First-principles data

crystal, symmetry, case, expt., functional, result
AgGa5S8, P-42m, -, -, hybrid DFT (HSE06), calculated smallest valence-to-conduction band separation at the same k-point 2.58 eV; ρ 3.82 g/cm³; signed distance to the hull of all other phases (positive above) 5 meV/atom
LiHC2O2, P-1, -, -, r2SCAN+rVV10, net magnetization 0.00 Bohr magnetons per atom
Sc2TeS, R3m, -, -, the RPA on the bulk modulus (on r2SCAN's orbitals), bulk modulus K calculated within the RPA 85.7 GPa
ScCo4Ge6, I-42m, -, -, DFT (r2SCAN), net magnetization 0.00 Bohr magnetons per atom
cristobalite-like GeSe2, I-42d, -, GeSe2 (amorphous): optical gap = 2.2 eV (optical absorption), hybrid DFT (HSE06), calculated bandgap energy 2.37 eV
AsS4Y, P-1, -, -, r2SCAN+rVV10, ρ 3.30 g/cm³; signed distance to the hull of all other phases (positive above) 67 meV/atom; cohesive energy 4.31 eV/atom
hexagonal FeInO3, -, -, "volume = 11.67 Å³/atom (296 K, diffraction)", r2SCAN+U, atomic volume 11.8 Å³/atom
Pt5Ti2V, P4/mmm, -, -, DFT (r2SCAN), B0 221 GPa
spiroffite-type Co2O8Te3, -, transition: Néel, -, HSE06 fit to orders, mean-field Néel temperature T_N from HSE06 energy mapping 49 K; paramagnetic Curie temperature θp by energy-mapping analysis with HSE06 -56 K; magnon bandwidth from HSE06 energy mapping 8 meV; spin-wave velocity vsw from exchange constants fitted to magnetic orders in HSE06 3.6 km/s
In2O7V2, C2/m, -, -, r2SCAN+U, calculated smallest valence-to-conduction band separation at the same k-point 0.75 eV
AlSiTe3, P-31m, -, -, hybrid DFT (HSE06), calculated bandgap energy 1.69 eV
spinel Fe2GeO4, -, -, -, r2SCAN+U, net magnetization 0.00 Bohr magnetons per atom
F6GeMg, R-3, -, -, the RPA on the volume (on r2SCAN's orbitals), RPA atomic volume 11.83 Å³/atom
Mn2VO3(PO4), Cm, -, -, r2SCAN+U, atomic volume 12.1 Å³/atom
MnCo2Ga4, P4/mmm, (101) surface, -, DFT (r2SCAN), surface energy γ 1.50 J m⁻²
PdIn2, Fm-3m, -, -, DFT (r2SCAN), ρ 8.54 g/cm³; signed distance to the hull of all other phases (positive above) 9 meV/atom; cohesive energy 3.45 eV/atom; DOS at the Fermi level 0.37 per eV per atom
N5Ti8, R-3m, -, -, DFT (r2SCAN), ρ 5.04 g/cm³; signed distance to the hull of all other phases (positive above) 25 meV/atom; cohesive energy 6.32 eV/atom; DOS at the Fermi level 0.61 per eV per atom
Sr2GaSbO6, I4/m, -, -, DFT (r2SCAN), net magnetization 0.00 Bohr magnetons per atom
Cu3EuFe4O12, Im-3, (3 0 1) surface plane, -, DFT (r2SCAN), surface energy γ 1.38 J m⁻²
O3RbU, Pm-3m, -, volume = 16.15 Å³/atom (diffraction), DFT (r2SCAN), atomic volume 16.3 Å³/atom
hexagonal perovskite Ba3Cr2O9W, -, -, -, DFT (r2SCAN), atomic volume 13.2 Å³/atom
tetragonal P2Zn, -, -, density = 3.51 g/cm³ (tetragonal), DFT (r2SCAN), ρ 3.59 g/cm³; signed distance to the hull of all other phases (positive above) -122 meV/atom; cohesive energy 3.08 eV/atom
GaIS, Pca21, -, -, derived from G0W0 with the Bethe-Salpeter equation (from r2SCAN) and from G₀W₀@r2SCAN, "exciton binding-energy-to-gap ratio (lowest singlet, smallest direct QP gap from G0W0) 8.1 %"
Fe13Ga3, Pm-3m, "double counting: fixed, bands: r2scan, kelvin: 600", -, r2SCAN+DMFT at 600 K with a fixed double counting, "magnetic-ion character at the poorer band edge in DMFT, set to 0 if gapless or if a wide band determines the gap 0.00 %; mean long-time local moment on iron in dynamical mean-field theory 1.55 μ_B"